r2SCAN+SOC run on Al2Ga3N4P (Imm2) (remark: doubtful) finished: hole effective mass (harmonic mean over directions) = 0.378 m0
r2SCAN run on Cd₃Ag (Cmmm, #65) (remark: doubtful: two programs disagree under PBEsol) finished: unit cell dimension a = 5.961 Å, unit cell dimension c = 3.127 Å, average nearest-neighbour interatomic distance = 2.980 Å
PET-OMat-S (machine-learned potential) run on V₂Ni (Fmmm, #69) finished: lowest ω_opt(Γ) (< 0 if imaginary) = 130.4 1/cm
r2SCAN run on Sr₂Zn₃Ge (Pmm2, #25) finished: average volume per atom = 25 Å3/atom
PET-OMat-S (machine-learned potential) run on RhCoPd₂As₂ (P4̄m2, #115) finished: single-crystal elastic constant C44 = 11.82 GPa, Poisson's ratio (Voigt–Reuss–Hill average) = 0.419, polycrystalline P-wave velocity = 4.456 km/s, isotropic aggregate V_S = 1.661 km/s, Debye temperature from elastic constants = 227.6 K
PET-OMat-S (machine-learned potential) run on NaAlNH (P63mc) finished: single-crystal elastic constant C44 = 44.67 GPa, Poisson's ratio (Voigt–Reuss–Hill average) = 0.222, polycrystalline P-wave velocity = 8.043 km/s, isotropic aggregate V_S = 4.805 km/s, Debye temperature from elastic constants = 699.6 K
HSE06 run on BaSiSe₃ (C2/m, #12) finished: theoretical band-gap energy = 3.1 eV
r2SCAN run on BaMg2AgSi (I4mm) finished: unit cell dimension a = 4.580 Å, unit cell dimension c = 12.02 Å, calculated density = 4.240 g/cm³, average nearest-neighbour interatomic distance = 2.874 Å
r2SCAN run on NiTi (P21/m) finished: density of states within about 0.2 eV of the Fermi energy = 0.502 states/eV per atom, mean Fermi speed = 2.706 10⁵ m/s
SOGGA run on LiAgCu (Imm2, #44) finished: density of states within about 0.2 eV of the Fermi energy = 0.269 states/eV per atom
DD-RSH-CAM run on In₂Al₂PAs₃ (P3m1, #156), +2.4% equibiaxial strain in (101̄0), other strain components zero finished: theoretical band-gap energy = 1.2 eV
PBEsol run on Li₂CdCl₂Br₂ (Cmmm, #65) finished: average volume per atom = 22 Å3/atom
r2SCAN run on chalcopyrite zinc silicon nitride, biaxial ε_∥ = -2%, (110) plane finished: lowest ω_opt(Γ) (< 0 if imaginary) = 184.9 1/cm, mean high-frequency relative permittivity = 4.818, polarization-averaged long-wavelength refractive index = 2.195 [lab value: ZnSiN2 (Pna21): refractive index 2.18 (film, at 676.4 nm, in the basal plane, TM guided mode, assumed to be n_y)]
r2SCAN run on K₂TeSOF₄ (Cm, #8) finished: formation enthalpy = -2.0 eV/atom
SevenNet-0 (machine-learned potential) run on Sc₂BiO₂ (I4/mmm, #139), fixed Y₂BiO₂ cell (remark: without LO-TO splitting) finished: highest-frequency Γ mode without LO–TO splitting = 342 1/cm
r2SCAN run on L12 NbRu3 (Pm-3m), -2.4% biaxial strain in the (111) plane finished: lowest ω_opt(Γ) (< 0 if imaginary) = 139.1 1/cm
PBEsol+DMFT run on MnCoPtNi (Pmmm, #47), biaxial ε_∥ = +0.75%, (001) plane finished: largest screened d-shell local moment in the paramagnetic phase = 3.715 μB, maximum instantaneous local moment of a d shell = 3.851 μB
LDA run on Hf₂CrN (P3̄m1, #164) finished: net magnetization = 0.0 μB per atom
r2SCAN run on chalcopyrite silver gallium selenide (I4̄2d, #122), +0.8% strain applied along the [110] axis finished: average volume per atom = 25 Å3/atom [lab value: unstrained AgGaSe2 (I-42d): volume 24.26 Å³/atom (diffraction)]
PBEsol run on CaLa2InN (P4/mmm), on the lattice of SrLa2InN (remark: doubtful) finished: orientationally averaged unscreened plasma frequency = 2.360 eV, bare in-plane plasma frequency ω_p,ab = 2.436 eV, intraband plasma frequency ω_p (E ∥ c) = 2.199 eV
HSE06+D3(BJ) run on Y₂GeBr₂ (R3̄m, #166) finished: average volume per atom = 28 Å3/atom
PBEsol run on MoAu₈ (I4/mmm, #139) finished: bulk modulus B = 174 GPa
PBEsol run on Mn₈SeTe₇ (P3m1, #156) (remark: not the ground state) finished: formation enthalpy = 0.1 eV/atom
r2SCAN run on PbCdSnS3 (P3m1), -0.75% biaxial strain in the (0001) plane (remark: without LO-TO splitting) finished: highest-frequency Γ mode without LO–TO splitting = 252 1/cm
r2SCAN run on Ti₂PtAl₅ (Cmmm, #65) finished: density of states within about 0.2 eV of the Fermi energy = 0.363 states/eV per atom
PBEsol run on Cu₂CdSnTe₄ (I4̄2m, #121), +0.8% strain applied along the [001] axis finished: elastic strain energy = 0.209 meV per atom, uniaxial tensile stress (negative in compression) = 0.287 GPa
PBEsol+D3(BJ) run on Bi2Sb2SSeTe4 (Cm) finished: formation enthalpy = -0.3 eV/atom
r2SCAN+D4 run on K₂MgBrClI₂ (Immm, #71) finished: average volume per atom = 33 Å3/atom
HISS run on zinc tin antimonide (I4̄2d, #122), biaxial ε_∥ = -0.75%, (110) plane finished: theoretical E_g (direct) = 0.934 eV, elastic strain energy = 1.227 meV per atom, average in-plane stress (tensile positive) = -0.846 GPa [lab value: unstrained ZnSnSb2 (chalcopyrite, I-42d): band gap 0.4 eV]
r2SCAN run on Nb₂TiSiC₄ (P3m1, #156), [11̄00], [0001] shear strain component = +3% finished: density of states within about 0.2 eV of the Fermi energy = 0.431 states/eV per atom, elastic strain energy = 2.140 meV per atom, shear stress σ_s = 1.854 GPa
AK13 run on ZnGaPO (Pca2₁, #29) finished: hole effective mass (harmonic mean over directions) = 1.557 m0
optPBE-vdW run on SrAu₂Zn (R3̄m, #166) finished: density of states within about 0.2 eV of the Fermi energy = 0.375 states/eV per atom, mean Fermi speed = 8.276 10⁵ m/s, G_H = 21.09 GPa, E_VRH = 55.95 GPa, single-crystal elastic constant C11 = 95.58 GPa, single-crystal elastic constant C12 = 49.16 GPa